Simulation summary

K3Lu3Se4S2 [No. 12] by CAM-B3LYP => volume 27.7 Å³/atom
CdZnS2 [No. 160], -0.8% uniaxial strain along [0001] by DFT-r2SCAN => volume 22.3 Å³/atom
costibite CoSbS by MACE-MPA-0 (machine-learned potential) => volume 17.1 Å³/atom; vs expt.: volume 17.15 Å³/atom (diffraction)
Hf4ZnC2P [No. 187] by DFT-PBEsol => volume 15.4 Å³/atom
Cd2MgS2Te [No. 156] by DFT-r2SCAN => volume 27.6 Å³/atom
L12 ScIr3 by PET-OMAD-S (machine-learned potential) => volume 14.8 Å³/atom
Nb2MoO8 [P1], +2.4% biaxial strain in the (001) plane by DFT-PBEsol => volume 14.4 Å³/atom
PtCu3 [No. 65] by PET-MAD-S 1.6 (machine-learned potential) => volume 12.6 Å³/atom
CrWPt2 [No. 12] by DFT-HSE06 (remark: doubtful) => volume 15.0 Å³/atom
chalcopyrite ZnSiAs2 [I-42d], at 2 GPa by SevenNet-0 (machine-learned potential) => volume 21.8 Å³/atom
Al2PAs [No. 156], +1.5% uniaxial strain along [0001] by DFT-r2SCAN => volume 21.9 Å³/atom
NbRu2Cu [No. 123] by DFT-PBEsol => volume 13.8 Å³/atom